Gd4PtHg2Ga (Pmmm), -1.5% uniaxial strain along [010]
functional: r2SCAN
V/N: 24.1 Å^3/atom

C20H14N2O8 (#2)
functional: HSE06+D3(BJ)
V/N: 9.8 Å^3/atom
experiment: volume 9.84 Å³/atom (296 K, diffraction)

Ta3Cu5 (#123)
functional: PBEsol
V/N: 13.8 Å^3/atom

Fe5RhCu2 (#139)
functional: PBEsol
V/N: 11.6 Å^3/atom

AgAuAl (#63)
functional: r2SCAN
V/N: 16.3 Å^3/atom

xenon (Xe) (#194), at 4 GPa
functional: PBEsol+D3
V/N: 40.0 Å^3/atom

Al4SeS3 (#8)
functional: rev-vdW-DF2
V/N: 22.7 Å^3/atom

K4Li2AlGaP4 (I222), at 6 GPa
functional: PBEsol
V/N: 19.7 Å^3/atom

Ge3S4Te2 (#156)
functional: rev-vdW-DF2
V/N: 22.3 Å^3/atom

double perovskite Ba2CdWO6 (Fm-3m)
functional: r2SCAN
V/N: 14.7 Å^3/atom

PdCo2Pt5Ni2 (#10), uniaxial strain ε = +2% along [100]
functional: EAM (force field)
V/N: 13.3 Å^3/atom

WOs2Ga (#123)
functional: PBEsol
V/N: 14.2 Å^3/atom

MgZn2HgS4 (#82)
functional: r2SCAN
V/N: 21.8 Å^3/atom

In4NSb3 (#156)
functional: HSE06
V/N: 29.8 Å^3/atom

Na2SiMoN4 (#82), ε_biax = +3% in the (001) plane
functional: PBEsol
V/N: 13.9 Å^3/atom

Mn2CoS2O4 (Cm)
functional: r2SCAN+rVV10
V/N: 12.9 Å^3/atom

GaTaO4 (P1)
functional: PBEsol
V/N: 10.8 Å^3/atom

TiCu2Al (#123)
functional: HSE06
V/N: 13.8 Å^3/atom
experiment: TiCu2Al (Fm-3m): volume 13.66 Å³/atom (diffraction)

AgIn5 (I4/mcm), at 3 GPa
functional: HSE12
V/N: 23.7 Å^3/atom

Nb4Mo3Ir2 (#164)
functional: r2SCAN
V/N: 16.3 Å^3/atom

Cu6Al (#148)
functional: r2SCAN
V/N: 11.9 Å^3/atom

MgGe2 (#166)
functional: PBEsol
V/N: 20.6 Å^3/atom

Mg2SnS4 (#227)
functional: LAK
V/N: 21.5 Å^3/atom

InGa4AlP6 (#25), uniaxial strain ε = +3% along [001]
functional: PET-MAD-S 1.6 (machine-learned potential)
V/N: 21.4 Å^3/atom

MnPtS2 (#166)
functional: r2SCAN
remark: doubtful: it relaxed to a cell whose proportions differ from the given one's by over 8%
V/N: 17.4 Å^3/atom

Ca5Pb4Al (#123)
functional: PET-OMAD-S (machine-learned potential)
V/N: 28.1 Å^3/atom

Ag5PdAl (#1), at 8 GPa
functional: PBEsol
V/N: 15.2 Å^3/atom

V4Si2CN (P-3m1)
functional: LDA
V/N: 10.8 Å^3/atom

Mg2LaTaO6 (#146)
functional: HSE06
V/N: 12.0 Å^3/atom

MgScIr4 (#216), uniaxial strain ε = +1% along [111]
functional: PBEsol
V/N: 16.3 Å^3/atom

β-indium monoselenide
functional: rev-vdW-DF2
V/N: 30.1 Å^3/atom

wurtzite-stannite Cu2HgGeS4 (#31)
functional: MACE-MPA-0 (machine-learned potential)
V/N: 20.5 Å^3/atom
experiment: Cu2HgGeS4 (I-42m): volume 19.84 Å³/atom (diffraction)